* rhodium arsenide (RhAs2) (P2_1/c, No. 14): r2SCANh calculated least direct gap 0.88 eV, calculated band gap with spin-orbit coupling 0.76 eV, density 8.11 g/cm³, energy above competing phases -68 meV/atom [lab value: optical gap = 1.15 eV (powder, 298 K, diffuse reflectance), optical gap = 1.15 eV (300 K, direct), density = 8.127 g/cm³ (arsenopyrite, 298 K)]
* spinel Sc2CdSe4: HSE calculated least direct gap 1.35 eV, calculated band gap with spin-orbit coupling 1.20 eV
* Ba3NiO4 (R-3c): HSE calculated least direct gap 3.59 eV
* potassium dysprosium sulfide (KDyS2) (P6_3/mmc, No. 194): r²SCAN (remark: 4f levels left out) calculated least direct gap 3.38 eV
* cubic Sr2Si (Fm-3m): HSE calculated least direct gap 0.77 eV, calculated band gap with spin-orbit coupling 0.74 eV, density 3.04 g/cm³, energy above competing phases 7 meV/atom
* SnCdCu2TeSe3 (Cm, No. 8): HSE calculated least direct gap 0.58 eV, calculated band gap with spin-orbit coupling 0.49 eV
* thallium vanadium oxide (TlVO3) (Pbcm, No. 57): HSE calculated least direct gap 4.44 eV, density 5.73 g/cm³, energy above competing phases -6 meV/atom [lab value: density = 6.09 g/cm³ (290 K)]
* indium gallium selenide (InGaSe3) (P6_1, No. 169): HSE calculated least direct gap 2.30 eV, calculated band gap with spin-orbit coupling 2.20 eV, density 5.07 g/cm³, energy above competing phases -10 meV/atom
* copper vanadium oxide (Cu3VO6) (Cmc2_1, No. 36): r2SCAN+U calculated least direct gap 0.92 eV
* SnGa4Sb2Se (I-4, No. 82): HSE calculated least direct gap 0.50 eV
* YCr(BO3)2 (R-3): HSE calculated least direct gap 5.18 eV, density 4.23 g/cm³, energy above competing phases 15 meV/atom
* orthorhombic InLaO3: r²SCAN calculated least direct gap 3.50 eV
* magnesium scandium sulfide (MgSc2S4) (Fd-3m, No. 227): HSE calculated least direct gap 2.63 eV [lab value: band gap = 3.0 eV (powder, 300 K, optical)]
* intermetallic LiSrBi (Pnma, No. 62): r²SCAN calculated least direct gap 0.97 eV
* Al2TeSe2 (I4_1md, No. 109): HSE calculated least direct gap 3.45 eV
* MgCu2SiTe4 (I-42m, No. 121): HSE calculated least direct gap 1.65 eV
* Zn3TeS2 (Cmc2_1, No. 36): HSE calculated least direct gap 2.99 eV, calculated band gap with spin-orbit coupling 2.86 eV
* scandium tin telluride (Sc2SnTe4) (R-3m, No. 166): HSE calculated least direct gap 1.37 eV, calculated band gap with spin-orbit coupling 0.81 eV
* GaAlSe3 (Cc): r²SCAN calculated least direct gap 1.99 eV
* Er6CsCI12 (R-3, No. 148): HSE (remark: 4f levels left out) calculated least direct gap 0.98 eV, calculated band gap with spin-orbit coupling 0.97 eV
* strontium vanadium nitride (Sr2VN3) (C2/c, No. 15): r2SCANh calculated least direct gap 2.52 eV, calculated band gap with spin-orbit coupling 2.52 eV, density 4.65 g/cm³, energy above competing phases -206 meV/atom
* ScSiTe3 (P-31m, No. 162): HSE calculated least direct gap 1.67 eV, calculated band gap with spin-orbit coupling 0.97 eV
* BaSr(O2)2 (C2/m): r2SCAN0 calculated least direct gap 5.30 eV, density 5.27 g/cm³, energy above competing phases 37 meV/atom
* YCuTe2 (P2/m): HSE calculated least direct gap 1.16 eV, calculated band gap with spin-orbit coupling 0.43 eV [lab value: YCuTe2 (low-temperature trigonal, P-3m1): band gap = 0.6 eV (ceramic)]
* yttrium tantalum oxide (Y7Ta3O18) (P-1, No. 2): HSE calculated least direct gap 4.72 eV
* indium gallium phosphide (InGa2P3) (Cc, No. 9): HSE calculated least direct gap 2.26 eV, calculated band gap with spin-orbit coupling 2.21 eV
* GeSb2Te4 (R3m, No. 160): HSE calculated least direct gap 0.45 eV
* InGeSe3 (P-31m): HSE calculated least direct gap 1.84 eV, calculated band gap with spin-orbit coupling 1.38 eV
* Mg2TeO5 (Cmcm, No. 63): HSE calculated least direct gap 4.20 eV
* cesium calcium hydride (Cs2CaH4) (I4/mmm, No. 139): HSE calculated least direct gap 4.08 eV, calculated band gap with spin-orbit coupling 4.05 eV
* strontium zinc nitride (Sr2ZnN2) (I4/mmm, No. 139): HSE calculated least direct gap 1.67 eV, calculated band gap with spin-orbit coupling 1.63 eV, density 4.69 g/cm³, energy above competing phases -112 meV/atom
* olivine ZnEr2S4: HSE (remark: 4f levels left out) calculated least direct gap 3.35 eV, calculated band gap with spin-orbit coupling 3.30 eV